Calculated properties

- paramontroseite VO₂ [Pnma, no. 62]: r²SCAN lattice constant a 9.284 Å, lattice constant b 2.835 Å, lattice constant c 4.808 Å, density 4.353 g/cm³, mean distance to the nearest neighbour 1.845 Å, shortest distance between two atoms 1.835 Å [experiment: a = 9.39, b = 2.93, c = 4.89 Å (diffraction, on the paper's own axes), density = 4 g/cm³ (paramontroseite, orthorhombic)]
- gamma2-Mn5Al8 [R3m], Sb substituting for Al (next to 7 Al and 5 Mn), 1 in 16: r²SCAN lattice constant a 12.94 Å, lattice constant c 7.955 Å, mean distance from the doped site to its 12 nearest neighbours 2.888 Å, change in volume per atom 3.122 %
- sillimanite (Al₂SiO₅), Ni_Al center (6-fold site), sublattice concentration 1/8: r²SCAN lattice constant a 7.717 Å, lattice constant b 5.800 Å, lattice constant c 7.514 Å, mean distance from the doped site to its 6 nearest neighbours 1.983 Å, change in volume per atom 1.246 %
- Mo₂K₂O₇ [P1̄, no. 2], S_O center (site 3 of 7), sublattice concentration 1/28: HSE06 lattice constant a 7.187 Å, lattice constant b 7.370 Å, lattice constant c 7.745 Å, mean distance from the doped site to its nearest neighbour 2.186 Å, change in volume per atom 2.978 %